Simulation summary

- Ti2AsPo2 (space group R-3m): r2SCAN+rVV10 average volume per atom 24.4 Å3/atom
- orthorhombic Mg2O3Zn (space group No. 36): r2SCAN+U, scaled to measurement Mn²⁺ emission energy (r2SCAN+U) 2.42 eV
- orthorhombic BaLi4Mg2 (space group No. 65): r2SCAN+rVV10 magnetic moment per atom 0.00 Bohr magnetons per atom
- triclinic Al31BBa16O64 (space group No. 1): r2SCAN D_calc 4.10 g cm⁻³, formation energy ΔE_cp relative to the most competing phases 5 meV atom⁻¹, energy of cohesion 6.27 eV atom⁻¹
- orthorhombic dicalcium germanate (space group No. 62): r2SCAN, without spin-orbit coupling, over all directions average electron effective mass 0.48 m0
- monoclinic molybdenum diarsenide (space group No. 12), (20-1) facet: RPBE E_ad of H using RPBE 0.14 eV, ΔE_ads(OH) at the RPBE level 0.605 eV, ΔE_H* − ΔE_OH* from RPBE -0.47 eV
- orthorhombic Ba2Sb3Sn (space group No. 62): r2SCAN+rVV10 shear elastic modulus 16 GPa, Young modulus 40 GPa
- hexagonal Cu5La3Pd (space group No. 189): r2SCAN magnetic moment per atom 0.00 Bohr magnetons per atom
- SrRuP (space group P4/nmm): r2SCAN+rVV10 magnetic moment per atom 0.00 Bohr magnetons per atom
- triclinic Mo5O17Tl4 (space group No. 2): r2SCAN enthalpy of formation -1.88 eV atom⁻¹
- tetragonal GeZr3 (space group No. 86), (111) facet: r2SCAN E_surf 1.86 J/m^2
- orthorhombic Al4PtTh (space group No. 63): r2SCAN average volume per atom 19.1 Å3/atom
- half-Heusler LiMgSb: r2SCAN+rVV10 average volume per atom 24.1 Å3/atom
- triclinic AuLi16S32Tl15Zn16 (space group No. 1): r2SCAN average volume per atom 21.1 Å3/atom
- CuMn2O6 (space group P-31m): r2SCAN+U+rVV10 maximum on-site magnetic moment 2.51 Bohr magnetons, volume magnetization μ_0M 0.42 T, absolute value of the spin polarization at E_F 100 %, energy change from FM to the most stable non-FM ordering -75 meV per magnetic atom
- CaSi2O5 (space group P-1): r2SCAN D_calc 3.55 g cm⁻³, formation energy ΔE_cp relative to the most competing phases 62 meV atom⁻¹, energy of cohesion 6.32 eV atom⁻¹
- chalcopyrite BCuS2: PBEsol D_calc 4.18 g cm⁻³, formation energy ΔE_cp relative to the most competing phases -25 meV atom⁻¹
- tetragonal B2GaIr5Sc2 (space group No. 127): r2SCAN magnetic moment per atom 0.00 Bohr magnetons per atom
- orthorhombic Ga20La11LuO48 (space group No. 22): HSE06 calculated minimum direct band gap 4.82 eV, calculated energy gap including spin-orbit interaction 4.81 eV, D_calc 6.39 g cm⁻³, formation energy ΔE_cp relative to the most competing phases 2 meV atom⁻¹
- rhombohedral LiNbO6Te (space group No. 146): HSE06 calculated band-gap energy 3.93 eV
- monoclinic Co6Fe (space group No. 12), (11-2) facet: r2SCAN vacuum work function 4.88 eV
- 4Hb-tantalum disulphide (space group No. 194): r2SCAN bulk modulus B_0 39 GPa
- monoclinic strontium monoaluminate (space group No. 5): r2SCAN average volume per atom 13.8 Å3/atom [measured: SrAl2O4 (P21): volume 13.71 Å³/atom (diffraction)]
- HfVP (space group Pnma), (101) surface: r2SCAN E_surf 2.37 J/m^2